Computed values

r2SCAN meta-GGA run on hexagonal LiTiW3Si8N16 (P-6m2) finished: V/N = 11 Å³ per atom
r2SCAN meta-GGA run on orthorhombic TiVO4 (Cmmm) finished: V/N = 10 Å³ per atom
r2SCAN+rVV10 run on cubic gold (Pm-3n) finished: V/N = 18 Å³ per atom; vs measured: Au (Fm-3m): volume 16.88 Å³/atom (293 K, diffraction)
rev-vdW-DF2 run on Cs3Li2GeAsP2 (C2/m) finished: V/N = 28 Å³ per atom
r2SCAN meta-GGA run on monoclinic Ca2AuC8 (C2/m) finished: V/N = 14 Å³ per atom
r2SCAN meta-GGA run on Sn2Ta2O7 (P41212) finished: V/N = 14 Å³ per atom; vs measured: Sn2Ta2O7 (Fd-3m): volume 13.08 Å³/atom (diffraction)
r2SCAN meta-GGA run on triclinic Ca12Te4O25 (P1) finished: V/N = 14 Å³ per atom
r2SCAN+rVV10 run on orthorhombic BaAg2SiTe4 (I222) finished: V/N = 31 Å³ per atom
r2SCAN+U run on monoclinic V4O9 (C2/c) finished: V/N = 15 Å³ per atom; vs measured: V4O9 (Pnma): volume 11.76 Å³/atom (diffraction)
r2SCAN meta-GGA run on tetragonal CaTiN2 (P4/nmm) finished: V/N = 13 Å³ per atom; vs measured: CaTiN2 (Pmmn): volume 13.41 Å³/atom (293 K, diffraction)
r2SCAN meta-GGA run on rhombohedral Sc5Ti2B8C2H2 (R-3m) finished: V/N = 10 Å³ per atom
HSE06 hybrid DFT run on monoclinic Ca2V3O8 (C2/m) finished: V/N = 12 Å³ per atom